Simulation summary

formula; symmetry; system; measured; method; remark; highest zone-center phonon frequency [cm-1]
InGaSe₂; P-6m2; -; -; PBE+D3(BJ); without LO-TO splitting; 288
gallium nitride; -; -; highest zone-centre phonon 692 cm⁻¹ (300 K, inelastic x-ray scattering); PBEsol; without LO-TO splitting; 674
Pt₃Hg₃Ga₂; Pm; -; -; PET-OMat-S (machine-learned potential); without LO-TO splitting; 229
Zr₃Sn; Fm-3m; on the lattice of Ti3Sn; -; PBEsol; without LO-TO splitting; 247
Cd₄SSe₂Te; Pmm2; -; -; PET-OMAD-S+D3(BJ) (machine-learned potential); without LO-TO splitting; 265
Co₂NiSi₆; I4/mmm; +2.4% biaxial strain in the (001) plane, other dimensions held; -; PBE; without LO-TO splitting; 376
Zn₄SnSiO₈; I-4; -; -; rigid-ion Morse (force field); without LO-TO splitting; 846
zinc silicon nitride; P3m1; -; -; PET-MAD-S 1.6 (machine-learned potential); without LO-TO splitting; 1020
Y₃Si₂F; P-4m2; -; -; PET-MAD-S 1.6 (machine-learned potential); without LO-TO splitting; 337
NaCl-type hafnium carbide; -; -; -; PBEsol; without LO-TO splitting; 450
Hf₂SnGeO₈; Immm; +2.4% uniaxial strain along [100], other dimensions held; -; PBEsol; without LO-TO splitting; 758
Zr₃Ti₂O₁₀; I4/mmm; -; -; MACE-MPA-0 (machine-learned potential); without LO-TO splitting; 659
TiSnS₄; P-3m1; +1.6% biaxial strain in the (0001) plane; -; SevenNet-0+D3(BJ) (machine-learned potential); without LO-TO splitting; 323
HfVB₂; Pmc2₁; -; -; PET-MAD-S 1.6 (machine-learned potential); without LO-TO splitting; 737
SnGeO4; Cmmm; +3% uniaxial strain along [100]; -; PBEsol; without LO-TO splitting; 754
Bi₂Te₂S; -; 2D slab, +2.4% uniaxial strain along a shortest lattice vector; -; PBE; without LO-TO splitting; 214